## ScAgV₂O₇ (C2)
PET-OMat-S (machine-learned potential) results
incompressibility: 87 GPa

## YFe₂Ge₂ (I4/mmm)
PBEsol results
volume: 15.5 Å³/atom

## FeCoSi (P6₃/mmc)
PBEsol+SOC results
density of states N(E) averaged over approximately E_F ± 0.2 eV: 1.044 states/eV per atom
maximum site-projected spin moment: 1.879 Bohr magnetons
magnitude of the largest atomic orbital magnetic moment: 0.057 Bohr magnetons

## MgO (P3m1)
HSE06+BSE results
reflectance (589 nm): 7.851 %
RI at 589 nm: 1.778
measured: MgO (Fm-3m): refractive index = 1.736 (visible spectrum)

## Sc₄PtAg₂Ga (R3̄m)
PET-OMat-S (machine-learned potential) results
G_Hill: 35.00 GPa
Young's modulus (Voigt–Reuss–Hill average): 93.11 GPa
C11: 145.3 GPa
C12: 71.21 GPa
C13: 57.04 GPa
C33: 160.2 GPa

## CdSbAs (P3m1)
LDA results
remark: without LO-TO splitting
top zone-centre optical mode: 165 1/cm

## Hf₃GaC₂ (P6₃/mmc)
PET-MAD-S 1.6 (machine-learned potential) results
volume: 14.9 Å³/atom

## C₁₀H₁₆N₂O₂ (P1̄), under 1 GPa
PET-OMAD-S+D3(BJ) (machine-learned potential) results
volume: 7.3 Å³/atom
measured: C10H16N2O2 (P-1) at ambient pressure: volume = 8.25 Å³/atom (150 K, diffraction)

## Pb₂Mn₂STe₃ (C2/m)
r2SCAN results
remark: not the ground state
theoretical E_g: 0.42 eV

## CsScMnBr₆ (P312)
r2SCAN results
average electron effective mass: 2.77 m_0

## Mg₂Zn₂SeTe₃ (P3m1)
r2SCAN results
crystal density: 4.539 g/cm3
mean distance to the closest neighbouring atom: 2.614 Å
a: 4.352 Å
lattice parameter c: 14.30 Å
mean distance between the magnesium site and the 3 closest atoms: 2.669 Å

## Sr₂CoBiO₆ (I4/m)
r²SCAN-L results
magnetization M: 0.00 Bohr magnetons per atom